{"compound": "rhombohedral ordered PbSe0.5Te0.5", "space_group": "R-3m", "system": "(11-20)-oriented surface, film thickness 4.4 Å", "method": "LAK", "theoretical smallest direct gap [eV]": 1.636, "expt.": "bulk PbSe0.5Te0.5 (alloy, Fm-3m): band gap = 0.3 eV (300 K, optical gap)"}
{"compound": "orthorhombic ordered GeTe0.5Se0.5", "space_group": "Pmc21", "system": "free-standing 2D crystal, 1-layer", "method": "PBE0@PBE", "theoretical smallest direct gap [eV]": 1.846}
{"compound": "HfMoO5", "space_group": "Cm", "system": "(010) surface, 5.7 Å film", "method": "HSE06@PBE", "remark": "doubtful: the cells may differ in a second way, such as a distortion that only some of them made, so their differences needn't come from the stated change", "theoretical smallest direct gap [eV]": 4.170}
{"compound": "trigonal GaBP2", "space_group": "P3m1", "system": "(11-20)-oriented surface, film thickness 3.5 Å", "method": "HSE06@PBE", "theoretical smallest direct gap [eV]": 2.025}
{"compound": "tetragonal SrTiO3", "space_group": "I4/mcm", "method": "PBE", "theoretical smallest direct gap [eV]": 1.931, "expt.": "band gap = 3.2 eV (single crystal, 4.2 K, spectroscopic ellipsometry)"}
{"compound": "orthorhombic HfSiO4", "space_group": "Cmmm", "method": "HSE06@PBE", "theoretical smallest direct gap [eV]": 3.781}
{"compound": "2H-AlN", "system": "(10-10)-oriented surface, film thickness 8.1 Å", "method": "PBE", "theoretical smallest direct gap [eV]": 2.578, "expt.": "bulk AlN (wurtzite, P63mc): band gap = 6.2 eV (300 K, direct)"}
{"compound": "monoclinic W3S4Se2", "space_group": "Cm", "system": "free-standing 2D crystal, 1-layer", "method": "HSE06", "theoretical smallest direct gap [eV]": 2.375}
{"compound": "α-PbF2", "space_group": "Pnma", "system": "(010) surface, 5.8 Å film", "method": "HSE06@PBE", "theoretical smallest direct gap [eV]": 5.728, "expt.": "bulk PbF2 (CaF2 type, Fm-3m): band gap = 5.0 eV (approximate)"}
{"compound": "GaAlN2", "space_group": "P3m1", "system": "(11-20) surface, 6.3 Å film", "method": "HSE06@PBE", "theoretical smallest direct gap [eV]": 3.413}
{"compound": "orthorhombic ordered Sn0.5Ge0.5Se", "space_group": "Pmc21", "system": "free-standing 2D crystal, 5 monolayers", "method": "rSCAN", "remark": "doubtful: the gap is so narrow that the bands may be crossed or inverted", "theoretical smallest direct gap [eV]": 0.221}
{"compound": "trigonal InAl2P3", "space_group": "P3m1", "method": "HSE06@PBE", "theoretical smallest direct gap [eV]": 2.741}
{"compound": "Cd2SSe", "space_group": "P4/mmm", "system": "(110) surface, 5.5 Å film", "method": "PBE+D3", "theoretical smallest direct gap [eV]": 1.667}
{"compound": "TiGeO4", "space_group": "Cmmm", "method": "LDA", "theoretical smallest direct gap [eV]": 1.061}
{"compound": "monoclinic ordered Sb2Se1.5Te1.5", "space_group": "Pm", "system": "free-standing 2D crystal, 1-layer", "method": "PBE+D3(BJ)", "theoretical smallest direct gap [eV]": 0.694}
{"compound": "monoclinic Ga2S3", "space_group": "Cc", "system": "(010) surface, 9.8 Å film", "method": "PBE", "theoretical smallest direct gap [eV]": 1.825, "expt.": "bulk Ga2S3 (Cc): band gap = 3.2 eV"}